Task: estimate the MACE-MPA-0 (machine-learned potential) result for cubic antiperovskite Na3OI.
Answer: bulk modulus 34 GPa

Task: estimate the r²SCAN result for trigonal Hf2NbCN2 (space group P3m1).
Answer: bulk modulus 273 GPa

Q: What does GGA-PBEsol give for rock-salt lithium bromide (at 5 GPa)?
A: The bulk modulus is 49 GPa.
Experiment gives LiBr (Fm-3m) at ambient pressure a bulk modulus of 24.3 GPa (isothermal, static compression).

Q: What does GGA-PBEsol give for tetragonal ordered Al0.5Sc0.25In0.25N (space group P4mm)?
A: The bulk modulus is 207 GPa.

Task: estimate the PET-OMat-S (machine-learned potential) result for tetragonal MoCoRhCu (space group I-4m2).
Answer: bulk modulus 221 GPa

Task: estimate the GGA-PBEsol result for Pt (space group Fm-3m) (at 10 GPa).
Answer: bulk modulus 343 GPa
In experiments on Pt (Fm-3m) at ambient pressure, the bulk modulus is 276.4 GPa (300 K, Vinet fit, shock compression).

Q: What does GGA-PBEsol give for trigonal ordered Cd0.5Mg0.5S0.5Se0.5 (space group P3m1)?
A: The bulk modulus is 54 GPa.

Task: estimate the PET-OMat-S (machine-learned potential) result for tetragonal ordered Hf0.25Zr0.5Ti0.25N (space group P4/mmm).
Answer: bulk modulus 245 GPa

Task: estimate the GGA-PBEsol result for cubic BaPb3F8 (space group Pm-3m).
Answer: bulk modulus 73 GPa

Q: What does GGA-PBEsol give for Sr2PbO3 (space group Immm)?
A: The bulk modulus is 76 GPa.

Task: estimate the GGA-PBEsol result for IrPt (space group P4/mmm).
Answer: bulk modulus 338 GPa
In the lab, Ir0.5Pt0.5 (fcc solid solution, Fm-3m) shows a bulk modulus of 321 GPa (300 K, synchrotron XRD in diamond anvil cell).

Task: estimate the PET-OMAD-S (machine-learned potential) result for KInTe2 (space group I4/mcm).
Answer: bulk modulus 18 GPa

Q: What does PET-OMAD-S (machine-learned potential) give for tetragonal SnGe4C (space group I-4m2)?
A: The bulk modulus is 79 GPa.

Task: estimate the GGA-PBEsol result for tetragonal Sc2GaN3 (space group I4/mmm) (-1.5% uniaxial strain along [001]).
Answer: bulk modulus 216 GPa

Task: estimate the GGA-PBEsol result for GaBNP (space group P3m1) (+1.2% biaxial strain in the (0001) plane).
Answer: bulk modulus 153 GPa

Q: What does GGA-PBEsol give for orthorhombic Na2LiF3 (space group Immm)?
A: The bulk modulus is 55 GPa.

Q: What does GGA-PBEsol give for TlGaSe2 (space group I4/mcm)?
A: The bulk modulus is 33 GPa.

Q: What does PET-OMAD-S (machine-learned potential) give for hexagonal LiZn3 (space group P6_3/mmc)?
A: The bulk modulus is 66 GPa.

Task: estimate the PET-OMat-S (machine-learned potential) result for tetragonal In2AlPSb2 (space group I-4m2).
Answer: bulk modulus 48 GPa

Q: What does GGA-PBEsol give for 9R metallic lithium (space group R-3m)?
A: The bulk modulus is 14 GPa.
In experiments on Li (Im-3m), the bulk modulus is 13.3 GPa (single crystal, from single-crystal elastic constants).

Q: What does optB88-vdW give for HfSiC2 (space group R3m) (remark: doubtful: the cell is unstable against strain in DFT)?
A: The bulk modulus is 169 GPa.

Task: estimate the GGA-PBEsol result for tetragonal Sc2SN (space group P4/mmm).
Answer: bulk modulus 146 GPa

Q: What does GGA-PBEsol give for gallium(III) arsenide (GaAs)?
A: The bulk modulus is 70 GPa.
When GaAs (F-43m) is measured, the bulk modulus is 75.5 GPa (300 K, adiabatic).

Q: What does PET-OMAD-S (machine-learned potential) give for cubic ordered Cs0.25K0.75H (space group Pm-3m)?
A: The bulk modulus is 8 GPa.